{"formula": "AcHfF7", "sg": "R3, No. 146", "xc": "HSE06", "calculated band gap [eV]": 9.62}
{"formula": "KPt3Si", "sg": "Cmcm", "xc": "HSE06", "calculated band gap [eV]": 0.00}
{"formula": "orthorhombic FeSi2", "xc": "HSE06", "calculated band gap [eV]": 1.60, "experiment": "band gap 0.88 eV (thermal gap extrapolated to 0 K, intrinsic resistivity)"}
{"formula": "LiCaN", "sg": "Pnma", "xc": "r²SCANh", "calculated band gap [eV]": 2.50}
{"formula": "BiSbBr2", "sg": "C2/m, No. 12", "xc": "HSE06", "calculated band gap [eV]": 0.98}
{"formula": "MgGe(BO3)2", "sg": "R-3", "xc": "HSE06", "calculated band gap [eV]": 6.60}
{"formula": "CsLiCl2", "sg": "C2/c, No. 15", "xc": "HSE06", "calculated band gap [eV]": 6.67}
{"formula": "ScAlCO", "sg": "P-3m1, No. 164", "case": "start: r²SCAN", "xc": "GW (G0W0 from r²SCAN)", "calculated band gap [eV]": 1.53}
{"formula": "Cs3Bi2Br9 perovskite", "xc": "DD-r²SCANH with spin-orbit coupling", "calculated band gap [eV]": 3.07, "experiment": "optical gap 2.58 eV (layered vacancy-ordered triple perovskite, powder, 300 K, diffuse reflectance)"}
{"formula": "CsMn2P2", "sg": "I4/mmm, No. 139", "xc": "HSE06", "calculated band gap [eV]": 0.00}
{"formula": "Fe8Rh3Al", "sg": "P4mm, No. 99", "xc": "r²SCAN", "calculated band gap [eV]": 0.00}
{"formula": "AlBO3", "sg": "C2/m, No. 12", "xc": "HSE06", "calculated band gap [eV]": 8.32}
{"formula": "Cs2KScF6", "sg": "Fm-3m, No. 225", "xc": "r²SCAN0", "calculated band gap [eV]": 10.51}
{"formula": "double perovskite Cs2BiCuCl6", "sg": "Fm-3m", "xc": "HSE06", "calculated band gap [eV]": 2.09}
{"formula": "LuBi(BO3)2", "sg": "C2/m, No. 12", "xc": "HSE06", "calculated band gap [eV]": 4.88}
{"formula": "Cs8Cu7Br16", "sg": "Immm, No. 71", "xc": "r²SCAN", "calculated band gap [eV]": 0.60}